DFT results

We ran r2SCAN+rVV10 on Nb3Se8Cl4 (space group P-1) and found that its magnetic moment is 0.00 μ_B/atom. When CsSc₂Zr₂N₅ (space group R-3m) is calculated with DFT-r2SCAN, the ρ is 5.68 g cm⁻³, the energy relative to competing phases is 24 meV/atom and the cohesive energy per atom is 6.12 eV per atom. When Ga₃AlO₆ (space group P-1) is calculated with evGW0, the calculated bandgap is 5.84 eV. Experiment gives Al0.5Ga1.5O3 (alloy, monoclinic beta, C2/m) a band gap of 5.15 eV (film, XPS energy loss onset). When Ag₁₃Cu₄Te₃I₁₅(210) (space group Pmm2) is calculated with r2SCAN+rVV10, the specific surface energy is 0.25 J m-2. When KTi3Mo10S26 (space group Pm) is calculated with DFT-r2SCAN, the ρ is 3.36 g cm⁻³, the energy relative to competing phases is 68 meV/atom and the cohesive energy per atom is 4.77 eV per atom. When MnFe₃ (space group P4/mmm) is calculated with DFT-r2SCAN, the ρ is 7.61 g cm⁻³, the energy relative to competing phases is 79 meV/atom, the cohesive energy per atom is 4.23 eV per atom and the density of states at the Fermi energy is 0.74 per eV per atom. We ran DFT-r2SCAN on Fe₂Co₂Al₇ (space group C2/m) and found that its bulk modulus is 137 GPa. We ran r2SCAN+rVV10 on Te₇O₆F₃₀(1-10) (space group P-1) and found that its specific surface energy is 0.15 J m-2.